Calculated properties

At the DFT-PBEsol level, CuO in P63mc shows an electronic DOS g(EF) of 1.142 states/eV per atom and a Fermi velocity averaged over the Fermi surface of 2.417 10⁵ m/s.
According to r2SCAN+rVV10, MoN in P-6m2 (in the TaN lattice) has an electronic DOS g(EF) of 0.575 states/eV per atom and a Fermi velocity averaged over the Fermi surface of 6.060 10⁵ m/s.
At the LDA (VWN) level, Nb in Im-3m shows an electronic DOS g(EF) of 1.496 states/eV per atom and a Fermi velocity averaged over the Fermi surface of 5.928 10⁵ m/s.
According to DFT-PBEsol, Pb3Sn in C2/m has an electronic DOS g(EF) of 0.516 states/eV per atom.
According to DFT-PBE, Sn2Si3Ge4C in P3m1 (under an applied pressure of 2 GPa) (remark: doubtful: the k-mesh, or the interpolation on it, may be too coarse) has an electronic DOS g(EF) of 0.262 states/eV per atom.
At the DFT-PBE level, Ba2TiNbO6 in P4/mmm shows an electronic DOS g(EF) of 0.213 states/eV per atom.
According to MS2, CsCl-type VMn has an electronic DOS g(EF) of 0.253 states/eV per atom and a Fermi velocity averaged over the Fermi surface of 6.279 10⁵ m/s.
At the DFT (r2SCAN) level, awaruite (Ni3Fe) (-3% biaxial strain parallel to (001)) shows an electronic DOS g(EF) of 0.612 states/eV per atom, a Fermi velocity averaged over the Fermi surface of 3.967 10⁵ m/s, a spin polarisation near the Fermi level of -57.21 %, a maximum spin magnetic moment on a single atom of 3.137 μ_B, an E_strain of 19.20 meV per atom and an average in-plane stress (tensile positive) of -10.34 GPa. Measurements on unstrained Ni3Fe (Pm-3m) find an ordered moment of 2.97 μB (for Fe, neutron diffraction).
At the PBE+D4 level, hexagonal Ag2O (+1% strain applied along the [11-20] axis) shows an electronic DOS g(EF) of 0.668 states/eV per atom, a Fermi velocity averaged over the Fermi surface of 3.683 10⁵ m/s, an E_strain of 0.192 meV per atom and a uniaxial normal stress (compression negative) of 0.478 GPa.
At the DFT-PBEsol level, LaAuSn in P63mc (in the SmAuSn lattice) shows an electronic DOS g(EF) of 0.112 states/eV per atom.
According to DFT (LDA), ordered MnSb0.75As0.25 in P-6m2 has an electronic DOS g(EF) of 0.539 states/eV per atom, a spin polarisation near the Fermi level of -9.81 % and a maximum spin magnetic moment on a single atom of 3.623 μ_B.
According to DFT-PBEsol, Ta2MoHg in Fm-3m (at 4 GPa) (remark: doubtful) has an electronic DOS g(EF) of 0.255 states/eV per atom and a Fermi velocity averaged over the Fermi surface of 2.422 10⁵ m/s.
According to DFT-PBEsol, TaSiC2 in P63mc has an electronic DOS g(EF) of 0.351 states/eV per atom.
At the DFT-PBEsol level, Sr2HfNbO6 in P4/mmm (in the Ba2HfNbO6 lattice) shows an electronic DOS g(EF) of 0.246 states/eV per atom, an arithmetic mean of the Voigt and Reuss shear moduli of 83.47 GPa, an E_Hill of 211.4 GPa, a C11 of 317.6 GPa, a C12 of 65.53 GPa and a C13 of 71.47 GPa.
According to DFT-PBE, Pb2HfNbO6 in P4/mmm has an electronic DOS g(EF) of 0.401 states/eV per atom.
At the DFT-PBEsol level, Sr2RuPbO6 in I4/m shows an electronic DOS g(EF) of 0.237 states/eV per atom, a spin polarisation near the Fermi level of -56.67 % and a maximum spin magnetic moment on a single atom of 1.629 μ_B.
At the DFT (LDA) level, IrS2 in P-3m1 shows an electronic DOS g(EF) of 0.450 states/eV per atom and a Fermi velocity averaged over the Fermi surface of 4.896 10⁵ m/s.
According to DFT (LDA), CSi3 in P-4m2 has an electronic DOS g(EF) of 0.116 states/eV per atom.
At the DFT (r2SCAN) level, TaC in Fm-3m (in the ZrC lattice) shows an electronic DOS g(EF) of 0.370 states/eV per atom and a Fermi velocity averaged over the Fermi surface of 8.875 10⁵ m/s.
According to AM05, Heusler MgNi2In has an electronic DOS g(EF) of 0.568 states/eV per atom and a Fermi velocity averaged over the Fermi surface of 6.130 10⁵ m/s.
At the DFT (LDA) level, Cd3SeTe2 in P-6m2 shows an electronic DOS g(EF) of 0.336 states/eV per atom.
At the PBEsol+D3(BJ) level, ordered Sn0.5Ge0.5 in P63mc shows an electronic DOS g(EF) of 0.016 states/eV per atom.
At the DFT (r2SCAN) level, Mo3S4Se2 in P-3m1 shows an electronic DOS g(EF) of 0.435 states/eV per atom.
According to DFT-PBEsol, SrZrSi2 in Amm2 (-0.5% biaxial strain parallel to (001)) has an electronic DOS g(EF) of 0.511 states/eV per atom, a Fermi velocity averaged over the Fermi surface of 4.032 10⁵ m/s, an E_strain of 0.549 meV per atom and an average in-plane stress (tensile positive) of -0.798 GPa.
According to DFT (r2SCAN), SrCuNiAs2 in I-4m2 has an electronic DOS g(EF) of 0.416 states/eV per atom.
According to PBE+rVV10L, Cu3CoNi2P3 in Amm2 has an electronic DOS g(EF) of 0.523 states/eV per atom.
At the DFT (LDA) level, CuFe7C2 in P4/mmm (-1.5% biaxial strain parallel to (001)) (remark: doubtful) shows an electronic DOS g(EF) of 0.609 states/eV per atom and an E_strain of 8.532 meV per atom.
According to DFT (LDA), WVSe4 in Cmmm has an electronic DOS g(EF) of 0.948 states/eV per atom, a spin polarisation near the Fermi level of 15.76 % and a maximum spin magnetic moment on a single atom of 0.297 μ_B.
At the DFT (LDA) level, ordered TiSi0.5Ge0.5 in Pmmm (under an applied pressure of 20 GPa) shows an electronic DOS g(EF) of 0.471 states/eV per atom.
According to rSCAN, fcc Ti has an electronic DOS g(EF) of 1.552 states/eV per atom and a Fermi velocity averaged over the Fermi surface of 3.608 10⁵ m/s.
At the DFT-PBE level, face-centered cubic Al shows an electronic DOS g(EF) of 0.418 states/eV per atom and a Fermi velocity averaged over the Fermi surface of 14.35 10⁵ m/s.
According to DFT (r2SCAN), Mg3Al4 in C2/m (+1% biaxial strain in the (001) plane) has an electronic DOS g(EF) of 0.359 states/eV per atom.